| compound | symmetry | case | method | remark | cell volume per atom [Å³ per atom] | experiment |
|---|---|---|---|---|---|---|
| ordered Ba0.5Ca0.5ZrO3 | P4/mmm, tetragonal | at 10 GPa | DFT (PBEsol) | - | 13 | - |
| ordered Ga0.5In0.5P0.5As0.5 | R3m, rhombohedral | - | r2SCAN meta-GGA | - | 24 | - |
| MgZnCl4 | P-4m2 | -2% uniaxial strain along [110] | r²SCAN+D3(BJ) | - | 24 | - |
| Rb2Li2AsBr | R3m | - | DFT (PBEsol) | - | 37 | - |
| TaW2MoN4 | P-3m1, trigonal | -1.6% isotropic strain within the (0001) plane | r2SCAN meta-GGA | - | 10 | - |
| NaCl-type titanium monoboride | - | - | MACE-MPA-0 (machine-learned potential) | - | 11 | TiB (Pnma): volume 10.67 Å³/atom (diffraction) |
| PbSb2O6-type strontium metaantimonate | P-31m, trigonal | - | DFT (PBE) | - | 15 | volume 14.35 Å³/atom (294 K, diffraction) |
| CuAl5S8 thiospinel | - | - | PBE+D4 | - | 17 | - |
| La2BiAlO6 | Fm-3m, cubic | - | DFT (PBEsol) | - | 14 | - |
| HfSi4C5 | P3m1, trigonal | - | DFT (PBE) | - | 12 | - |
| Ba3ZrTi2O9 | Amm2, orthorhombic | +3% isotropic strain within the (100) plane | PET-MAD-S 1.6+D3(BJ) (machine-learned potential) | - | 14 | - |
| ordered In0.5Ga0.5P | P3m1, trigonal | -2.25% isotropic strain within the (10-10) plane | GFN1-xTB (tight binding) | - | 24 | - |
| ordered Zr0.5Ti0.5Si | Pmm2, orthorhombic | - | DFT (PBE) | - | 16 | - |
| TaNi2 | I4/mmm, tetragonal | - | DFT (PBE) | - | 13 | volume 13.11 Å³/atom (diffraction) |
| Sn4Si4C5Ge3 | P3m1, trigonal | - | rev-vdW-DF2 | - | 17 | - |
| SrMn4CrO7 | Cmc21, orthorhombic | - | PBE+U | - | 13 | - |
| β-silicon carbide | - | -2% isotropic strain within the (001) plane | EDIP (force field) | - | 10 | unstrained SiC (F-43m): volume 10.35 Å³/atom (diffraction) |
| w-BN | P63mc | +1% uniaxial strain along [0001] | PBE+D3(BJ) | - | 6 | unstrained BN (F-43m): volume 5.91 Å³/atom (diffraction) |
| Co2PCl | R3m, rhombohedral | - | DFT-LDA | doubtful: it relaxed to a cell whose proportions differ from the given one's by over 8% | 15 | - |
| ordered GaP0.25As0.75 | Amm2, orthorhombic | -3% isotropic strain within the (001) plane | DFT (PBEsol) | - | 21 | - |
| NbWO5 | I4mm, tetragonal | at 4.5 GPa | DFT (PBEsol) | - | 18 | - |
| Si4Ge3C | P-43m, cubic | +1% isotropic strain within the (111) plane | GFN1-xTB (tight binding) | - | 20 | - |
| ordered Si0.25Ge0.75 | P3m1, trigonal | - | GFN1-xTB (tight binding) | - | 24 | - |
| Fe6GaSn | P4/mmm, tetragonal | at 5 GPa | DFT (PBEsol) | - | 12 | - |
| ordered Hg0.5Zn0.5Te | P-4m2, tetragonal | -1.5% [001] uniaxial strain | Stillinger-Weber (force field) | - | 31 | - |
| PbGe7 | P3m1, trigonal | - | PET-OMAD-S (machine-learned potential) | - | 25 | - |
| ordered MgS0.8Se0.2 | Cm, monoclinic | - | DFT (PBEsol) | - | 23 | - |
| ZrGeSi | P2, monoclinic | at 8 GPa | MACE-MPA-0 (machine-learned potential) | - | 16 | - |
| ordered Sn0.1Si0.4Ge0.5 | Cm, monoclinic | +2.4% [001] uniaxial strain | DFT (PBEsol) | - | 23 | - |
| cubic tungsten trioxide | - | - | LAK | - | 14 | WO3 (P21/c): volume 13.24 Å³/atom (diffraction) |
| ordered MgS0.5Se0.5 | R3m, rhombohedral | - | DFT (PBE) | - | 25 | - |
| PbHgSeTe | R3m, rhombohedral | - | MACE-MPA-0+D3(BJ) (machine-learned potential) | - | 35 | - |